## LaRu2GeP in No. 107, -1% biaxial strain in the (001) plane
r²SCAN results
mean atomic volume: 17.8 Å³ per atom

## Ga3Al3B2Sb8 in No. 160
HSE results
remark: doubtful: it includes the strain energy of another functional's geometry
ΔHf: 0.01 eV per atom

## chalcopyrite cadmium germanium diphosphide, +0.5% biaxial strain in the (001) plane
LDA results
mean atomic volume: 21.9 Å³ per atom
measured: unstrained CdGeP2 (I-42d): volume 22.15 Å³/atom (diffraction)

## PtAl7 in No. 2
HSE results
remark: doubtful: it includes the strain energy of another functional's geometry
ΔHf: -0.29 eV per atom

## MgZnO2 in No. 59, +0.75% biaxial strain in the (100) plane
GGA-PBEsol results
strain energy per atom: 0.846 meV/atom
mean in-plane stress σ∥ (positive = tensile): 2.536 GPa

## Sr2Mg2Pd2SnGe3 in No. 5
GGA-PBEsol results
N(E) within ~0.4 eV of EF: 0.400 states/eV per atom
modulus of rigidity (Hill average): 35.17 GPa
Young's modulus E in the Hill approximation: 89.93 GPa
frequency of the highest optical mode at Γ in the computed cell: 287.5 cm⁻¹
formation energy referenced to the I-4m2 phases of SrMgPdGe2 and SrMgPdSn2: 5.153 meV/atom
VRH Poisson's ratio: 0.279

## Ni6In5Sn in No. 155
r²SCAN results
lowest Γ-point phonon frequency excluding acoustic modes (imaginary reported as negative): 65.94 cm⁻¹

## CuInSb in No. 69
MACE-MPA-0 (machine-learned potential) results
K0: 62 GPa

## ScHfMo4 in F-43m
r²SCAN results
electron-phonon resistivity at 300 K: 18.3 μΩ cm

## SrPbHf2O6 in No. 44, +2% uniaxial strain along [001]
r2SCANh results
calculated band-gap energy: 4.65 eV

## In2PAs in No. 160
PET-MAD-S 1.6 (machine-learned potential) results
mean atomic volume: 27.0 Å³ per atom

## TiAl3Co4 in No. 229
HISS results
mean atomic volume: 11.3 Å³ per atom

## BiAuTe2 in No. 166
GGA-PBEsol results
remark: without LO-TO splitting
highest Γ-point phonon frequency: 206 cm⁻¹

## Ag4CuAu3Sb4 in I-42m
r²SCAN results
N(E) within ~0.4 eV of EF: 0.306 states/eV per atom

## Ba2BiTaO6 in C2/m, -1% uniaxial strain along [001]
r²SCAN results
mean atomic volume: 15.7 Å³ per atom

## Ca2Pb3O8 in No. 12
SevenNet-0 (machine-learned potential) results
ΔHf: -1.60 eV per atom